Calculated properties

When NbWCr2 (space group No. 225) is calculated with r²SCAN, the formation energy from the elements is 0.14 eV/atom.
When Ca2In3MnS8 (space group R-3m) is calculated with SevenNet-l3i5 (machine-learned potential), the formation energy from the elements is -0.93 eV/atom.
We ran mBEEF on ordered MoSe1.5Te0.25S0.25 (space group No. 1) and found that its density of states N(E) averaged over approximately EF ± 0.4 eV is 0.233 states/eV per atom.
We ran HSE on GdTe2 (space group No. 129) (-1% strain applied along the [001] axis) and found that its spin polarization near EF is 12.52 % and its largest on-site spin moment is 6.891 Bohr magnetons.
When Sc2IrAgAl4 (space group No. 38) is calculated with GGA-PBEsol, the density of states N(E) averaged over approximately EF ± 0.2 eV is 0.446 states/eV per atom.
We ran r²SCAN on TiAlV2Pd12 (space group No. 139) and found that its magnetic moment is 0.16 μ_B/atom.
When B2 InY is calculated with rev-vdW-DF2, the mean atomic volume is 26.0 Å3/atom. Experimentally, it has a volume of 27.65 Å³/atom (diffraction).
We ran r²SCAN on AlAg3 (space group No. 221) and found that its formation energy from the elements is -0.03 eV/atom.
When CuNbO3 (space group No. 14) (-1% biaxial strain parallel to (001)) is calculated with WC, the calculated Eg is 0.64 eV. When unstrained CuNbO3 (C2/m) is measured, the band gap is 2.0 eV (approximate value).
When CTe2 (space group No. 64) is calculated with rev-vdW-DF2, the mean atomic volume is 32.3 Å3/atom.
We ran GGA-PBEsol on LaCuAg3Si2 (space group No. 38) (-1.5% biaxial strain parallel to (001)) and found that its calculated Eg is 0.00 eV.
We ran GGA-PBEsol on EuHgPb (space group P63mc) (remark: doubtful) and found that its density of states N(E) averaged over approximately EF ± 0.2 eV is 0.872 states/eV per atom.
When ordered Rb2Al2.5In0.5 (space group No. 44) is calculated with GGA-PBEsol, the mean atomic volume is 32.4 Å3/atom.
When Zr3Ga3Al2 (space group No. 47) is calculated with r²SCAN, the a-axis length is 4.020 angstrom, the unit-cell parameter b is 4.204 angstrom, the cell length c is 8.587 angstrom, the theoretical density is 6.142 g/cc, the mean distance to the closest neighbouring atom is 2.842 angstrom and the shortest Ga nearest-neighbour distance is 2.781 angstrom.
When MgYAu2 (space group No. 194) is calculated with PET-OMAD-S (machine-learned potential), the Voigt–Reuss–Hill shear modulus is 39.23 GPa, the Young's modulus (Voigt–Reuss–Hill average) is 103.3 GPa, the elastic stiffness coefficient c11 is 141.8 GPa, the elastic stiffness coefficient c12 is 70.91 GPa, the elastic stiffness coefficient c13 is 61.67 GPa and the elastic stiffness coefficient c33 is 173.7 GPa.
We ran vdW-DF-cx on In2Si (space group No. 225) (remark: without LO-TO splitting) and found that its highest optical phonon frequency at Γ is 185 cm⁻¹.
We ran mBEEF on TaAs (space group No. 63) and found that its density of states N(E) averaged over approximately EF ± 0.4 eV is 0.467 states/eV per atom.
We ran r²SCAN on ordered In0.5Ga0.5S0.5Te0.5 (space group No. 46) (external pressure of 3 GPa) and found that its distance from Ga to its farthest first-shell neighbor is 3.351 angstrom and its volume change is -10.75 %.
When MnNi2Al5 (space group No. 139) is calculated with MACE-MPA-0 (machine-learned potential), the formation energy from the elements is -0.41 eV/atom.
When KMnCl3 (space group No. 221) (-1% biaxial strain parallel to (111)) is calculated with SCAN+rVV10, the largest on-site spin moment is 4.463 Bohr magnetons. When unstrained KMnCl3 (α, Pnma) is measured, the ordered moment is 4.6 μB (for Mn).
We ran rVV10 on MgCrMn2B4 (space group Pmmm) and found that its density of states N(E) averaged over approximately EF ± 0.2 eV is 0.451 states/eV per atom.
When PtCd7 (space group No. 225) is calculated with SevenNet-l3i5 (machine-learned potential), the Voigt–Reuss–Hill shear modulus is 6.39 GPa, the Young's modulus (Voigt–Reuss–Hill average) is 18.64 GPa, the elastic stiffness coefficient c11 is 88.62 GPa, the elastic stiffness coefficient c12 is 69.71 GPa, the elastic stiffness coefficient c44 is 4.89 GPa and the Poisson's ratio (Voigt–Reuss–Hill average) is 0.459.
We ran LDA on CrRh2Ni9 (space group No. 123) and found that its magnetic moment is 0.24 μ_B/atom.
When MnFe2In3 (space group P4/mmm) is calculated with r²SCAN (remark: not the ground state; doubtful: it relaxed to a cell whose proportions differ from the given one's by over 8%), the formation energy from the elements is 0.19 eV/atom.